We ran DFT-r2SCAN on alpha-Zr in P63/mmc, hexagonal (biaxially strained by -1% in the (0001) plane) and found that its resistivity times mean free path, ρλ (in the basal plane) is 17.16 10⁻¹⁶ Ω m², its resistivity times mean free path, ρλ (along c) is 11.36 10⁻¹⁶ Ω m², its energy relative to the unstrained cell is 2.221 meV/atom and its mean in-plane stress, positive in tension is -1.683 GPa.

We ran SevenNet-l3i5 (machine-learned potential) on sphalerite (ZnS) (biaxially strained by +1.6% in the (001) plane) and found that its energy relative to the unstrained cell is 2.510 meV/atom and its mean in-plane stress, positive in tension is 1.230 GPa.

We ran DFT-PBE on NaCl-type ScSb and found that its volume is 25 Å³/atom. When ScSb (Fm-3m) is measured, the volume is 24.87 Å³/atom (diffraction).

When trigonal AlBP2 in P3m1, trigonal is calculated with PBEsol on HSE06 bands+SOC, the electron mobility at 300 K (mean over directions) is 608.3 cm²/(V s), the electron mobility at 300 K (in the basal plane) is 543.7 cm²/(V s), the electron mobility at 300 K (along c) is 737.5 cm²/(V s), the electron mobility at 300 K (along the stress) is 543.7 cm²/(V s), the electron mobility at 300 K (across the stress, on average) is 640.6 cm²/(V s) and the hole mobility at 300 K (mean over directions) is 270.1 cm²/(V s).

We ran DFT-PBEsol on D022 TaAl3 in I4/mmm, tetragonal and found that its elastic constant C13 is 59.44 GPa, its elastic constant C33 is 290.6 GPa, its elastic constant C44 is 109.8 GPa, its Poisson's ratio (Hill average) is 0.188, its longitudinal speed of sound in a polycrystal is 6.398 km/s and its transverse speed of sound in a polycrystal is 3.964 km/s.

When rhombohedral Pb3CdS4 in R-3m, rhombohedral is calculated with DFT-PBEsol, the elastic constant C13 is 51.35 GPa, the elastic constant C33 is 92.89 GPa, the elastic constant C44 is 35.70 GPa, the Poisson's ratio (Hill average) is 0.320, the longitudinal speed of sound in a polycrystal is 3.692 km/s and the transverse speed of sound in a polycrystal is 1.898 km/s.

We ran DFT-PBEsol on beta-SrSi2 and found that its bulk modulus is 59 GPa. When SrSi2 (SrSi2 type, P4332) is measured, the bulk modulus is 50.3 GPa.

When defect chalcopyrite ZnGa2Te4 in I-4 is calculated with DFT-r2SCAN, the mean electron mass is 0.35 m_e.

When zinc-blende ZnSe in F-43m is calculated with Stillinger-Weber (force field), the volume is 23 Å³/atom. When it is measured, the volume is 22.55 Å³/atom (diffraction).

We ran GW (G0W0 from PBE) on rock salt SrS (uniaxial [111] strain of -1.2%) and found that its theoretical band gap is 3.8 eV. Experimentally, unstrained SrS (rock salt, Fm-3m) has a band gap of 4.3 eV (indirect).

When AlB2-type YB2 in P6/mmm, hexagonal (biaxially strained by -3.6% in the (0001) plane) is calculated with DFT-r2SCAN, the volume is 11 Å³/atom. Experimentally, unstrained YB2 (P6/mmm) has a volume of 11.98 Å³/atom (diffraction).

When α-Ga (uniaxial [100] strain of +1%) is calculated with DFT-PBEsol (remark: doubtful: the k-mesh, or the interpolation on it, may be too coarse), the lattice constant a is 4.573 Å, the lattice constant b is 7.566 Å and the lattice constant c is 4.434 Å. Measurements on Ga (A11, Cmce) find a = 4.52 Å (293 K, on the paper's own axes).

When rhombohedral Ta2Nb3 in R-3m, rhombohedral (lattice fixed to that of Ta2Mo3) is calculated with DFT-PBE, the density of states within about 0.2 eV of the Fermi level is 1.177 states/eV per atom.

We ran DFT-PBEsol on rhombohedral RbO3Cl in R3m, rhombohedral and found that its hole mass (harmonic mean over directions) is 3.114 m_e.

When Hg2TeS in P-4m2 is calculated with Stillinger-Weber (force field), the volume is 29 Å³/atom.

We ran DFT-PBE on zinc blende AlAs in F-43m, cubic (uniaxial [111] strain of +1%) and found that its theoretical smallest direct gap is 1.987 eV. As measured, unstrained AlAs (zincblende, F-43m) has a smallest direct gap of 3.02 eV (300 K, earlier measurement quoted from literature).